Computed values

Q: What does MACE-MPA-0 (machine-learned potential) give for Au4BiIn4Sb3 [No. 215]?
A: The formation energy is -0.11 eV/atom.

Q: What does HISS give for S6Se2SnTiZr2 [No. 8] (remark: doubtful: it includes the strain energy of another functional's geometry)?
A: The energy of mixing from ZrTiS3Se and ZrSnS3Se in the P3m1 structure is 23.18 meV/atom.

Task: estimate the DFT-r2SCAN result for CaSn2O5 [Cmcm] (remark: without LO-TO splitting).
Answer: highest zone-center phonon frequency 736 cm-1

Task: estimate the rVV10 result for CdI2-type Te2Ti (+1.5% uniaxial strain along [1-100]).
Answer: density of states within about 0.2 eV of the Fermi level 0.527 states/eV per atom, mean Fermi velocity 3.585 10⁵ m/s, energy relative to the unstrained cell 1.104 meV/atom and uniaxial stress, positive in tension 0.909 GPa

Q: What does PBEsol on HSE06 bands + SOC give for MoSTe [No. 160] (+1% biaxial strain in the (0001) plane)?
A: The hole mobility at 300 K (mean over directions) is 134.9 cm²/(V s) and the hole mobility at 300 K (in the strained plane, on average) is 177.7 cm²/(V s).

Q: What does DFT-r2SCAN give for CdHg4Se2Te3 [I-4m2] (remark: without LO-TO splitting)?
A: The highest zone-center phonon frequency is 156 cm-1.

Q: What does DFT-HSE06 give for Ca2Al2In [Immm]?
A: The formation energy is -0.27 eV/atom.

Q: What does DFT-r2SCAN give for AsNY2 [No. 123] (remark: without LO-TO splitting)?
A: The highest zone-center phonon frequency is 287 cm-1.

Task: estimate the DFT-HSE06 result for TiCu2Si [P4/mmm] (remark: doubtful: it relaxed to a cell whose proportions differ from the given one's by over 8%).
Answer: density of states within about 0.2 eV of the Fermi level 0.313 states/eV per atom, mean Fermi velocity 5.510 10⁵ m/s, shear modulus (Hill average) 58.88 GPa, Young's modulus (Hill average) 154.6 GPa, elastic constant C11 202.2 GPa and elastic constant C12 162.6 GPa

Q: What does DFT-PBEsol give for SrIrO6I [P312]?
A: The hole mass (harmonic mean over directions) is 1.812 m_e, the shear modulus (Hill average) is 44.23 GPa, the Young's modulus (Hill average) is 114.9 GPa, the elastic constant C11 is 204.6 GPa and the elastic constant C12 is 102.6 GPa.

Task: estimate the DFT-PBEsol result for AgAuO4Sr2 [No. 12] (remark: doubtful).
Answer: mean electronic relative permittivity 9.484 and long-wavelength refractive index (mean over directions) 3.080

Task: estimate the PET-OMAD-S (machine-learned potential) result for Au2Ga2S3Se [No. 5] (remark: without LO-TO splitting).
Answer: highest zone-center phonon frequency 340 cm-1

Task: estimate the DFT-HSE06 result for CsSeTl [No. 129].
Answer: formation energy -0.77 eV/atom

Q: What does DFT-PBEsol give for AlRu [No. 67]?
A: The volume is 13.6 Å³/atom.
Experiment gives AlRu (Pm-3m) a volume of 13.39 Å³/atom (diffraction).

Q: What does DFT-r2SCAN give for HgPb2Se5Sn2 [No. 8] (on the lattice of Pb2Sn2HgS5) (remark: without LO-TO splitting)?
A: The highest zone-center phonon frequency is 227 cm-1.

Q: What does r2SCAN-L give for AgCs3Te [No. 176] (-0.5% uniaxial strain along [0001])?
A: The uniaxial stress, positive in tension is -0.122 GPa.